Computed values

When cubic ZnK2MgH6 (space group No. 225) is calculated with PBEsol, the calculated E_gap is 0.23 eV.

We ran PBEsol on triclinic Ga3In3N2P2As2 (space group No. 1) and found that its density of states N(E) averaged over approximately EF ± 0.4 eV is 0.089 states/eV per atom, its Voigt–Reuss–Hill shear modulus is 40.30 GPa, its polycrystalline Young's modulus (Hill) is 104.1 GPa, its highest Γ-point phonon frequency of the simulation cell is 537.3 1/cm, its ΔH_mix relative to Ga3NPAs (Cm) and In3NPAs (Cm) is 54.20 meV/atom and its Poisson's ratio (Hill) is 0.292.

When Ba4NiPt (space group P2/m) is calculated with PBEsol, the density of states N(E) averaged over approximately EF ± 0.4 eV is 0.625 states/eV per atom, the highest Γ-point phonon frequency of the simulation cell is 112.3 1/cm and the ΔH_mix relative to Ba2Pt (R-3m) and Ba2Ni (R-3m) is 3.733 meV/atom.

When rhombohedral Ti2LaCaO6 (space group No. 155) is calculated with r2SCAN, the E_form is -3.50 eV per atom.

We ran r2SCAN on trigonal Ga2Au2YSr (space group No. 164) and found that its density of states N(E) averaged over approximately EF ± 0.2 eV is 0.470 states/eV per atom, its intraband plasma frequency ωp (isotropic average) is 4.153 eV, its ωp (basal plane) is 4.488 eV, its Drude plasma energy ħω_p along the c axis is 3.384 eV, its orientationally averaged ρλ figure of merit is 17.37 10⁻¹⁶ Ω m² and its product of resistivity and electron mean free path in the ab plane is 15.94 10⁻¹⁶ Ω m².

When monoclinic AgLiCsCl2I (space group No. 4) is calculated with PBEsol, the CBM effective mass is 0.39 mₑ.

When monoclinic CaAl2O4 (monocalcium aluminate) (space group No. 11) (-1.6% biaxial strain parallel to (001)) is calculated with rigid-ion Morse (force field), the mean atomic volume is 10.0 Å^3/atom. In experiments on unstrained CaAl2O4 (P21/c), the volume is 12.73 Å³/atom (diffraction).

When tetragonal CdLiCsSe2 (space group No. 119) (lattice fixed to that of CsLiCdS2) is calculated with DSH, the calculated E_gap is 3.47 eV.